First-principles data

With hybrid DFT (HSE06), we obtain for BiSb2AsO6 [P-1] a calculated band gap of 3.5 eV. Calculations on LaRu2SiN [Cmcm] with DFT (r2SCAN) yield a volume per atom of 16 A^3/atom. Calculations on the (11-20) Ti2TcNi2Ga surface [P-3m1] with learned potential, on a structure that it relaxed and DFT didn't yield an adsorption energy of CO predicted by a machine-learned interatomic potential on its own optimized structure, with no DFT optimization of -1.67 eV. With DFT (r2SCAN), we obtain for the (010) Ca2Ag3SbO6 surface [C2/m] an E_vac − E_VBM of 4.0 eV. Calculations on CsRh4Pd6Zn4As4 [P4/mmm] with r²SCAN+rVV10 yield a volume per atom of 17 A^3/atom. With DFT (r2SCAN), we obtain for Hf13Mo3N16 [R3m] a formation energy per atom of -1.6 eV/atom. Calculations on Sr3(BO3)2 [R-3c] with a calculation of Ce³⁺'s light (r²SCAN+U ΔSCF and a learned potential's force constants) yield a width of each of the two Ce³⁺ emission bands at room temperature of 266 meV. Calculations on CaBiZnVO6 [Ama2] with DFT (r2SCAN) yield a magnetic moment of 0.0 μB/atom. Calculations on Ni3PdAu2 [C2/m] with DFT (r2SCAN) yield a B0 of 171 GPa. Calculations on NaGa5S8 [P-4] with r²SCAN+rVV10 yield a shear modulus μ of 21 GPa and a Young's modulus of 54 GPa. With r²SCAN+U, we obtain for Ni5Al6O8(AsO4)4 [C2/m] (remark: the magnetic order is undecided) a magnetic moment of 0.1 μB/atom. Calculations on the (10-13) NiCuBi2 surface [P-3m1] (no spin) with DFT (r2SCAN) yield a work function φ of 4.0 eV. Calculations on ZrNi [Pnma] with DFT (r2SCAN) yield a formation energy per atom of -0.4 eV/atom. Experiment gives ZrNi (Cmcm) a formation enthalpy of -101 kJ/mol (298 K, direct synthesis calorimetry). With DFT (r2SCAN), we obtain for the (20-23) InHf3N2 surface [P63/mmc] a surface energy γ of 1.8 J/m². With DFT (r2SCAN), we obtain for the (0001) surface of LuAl23B48 [P6/mmm] a surface energy γ of 1.1 J/m². With DFT (r2SCAN), we obtain for RhIrCu2B2 [Cc] a shear modulus μ of 69 GPa and a Young's modulus of 186 GPa. Calculations on the (310) SnSiO4 surface [I41/amd] with DFT (r2SCAN) yield a surface energy γ of 1.2 J/m². With DFT (r2SCAN), we obtain for Sn7Ge3O20 [Cmmm] a volume per atom of 11 A^3/atom. With r²SCAN+rVV10, we obtain for La3RhTe2 [I4/mmm] a formation energy per atom of -1.4 eV/atom. Calculations on PbMg2O4 [Fd-3m] with DFT (r2SCAN) yield a volume per atom of 12 A^3/atom. Calculations on CaAu3Cd2 [P63/mmc] with DFT (r2SCAN) yield a formation energy per atom of -0.5 eV/atom. Calculations on Sr3Ga2As2S2 [R-3m] with DFT (r2SCAN) yield a volume per atom of 26 A^3/atom. Calculations on CaMoO4 [Ia-3d] with r²SCAN+U yield a volume per atom of 15 A^3/atom. Experimentally, CaMoO4 (I41/a) has a volume of 12.98 Å³/atom (diffraction). Calculations on TaMo5HTe6I2 [P31] with DFT (r2SCAN) yield a shear modulus μ of 21 GPa and a Young's modulus of 54 GPa.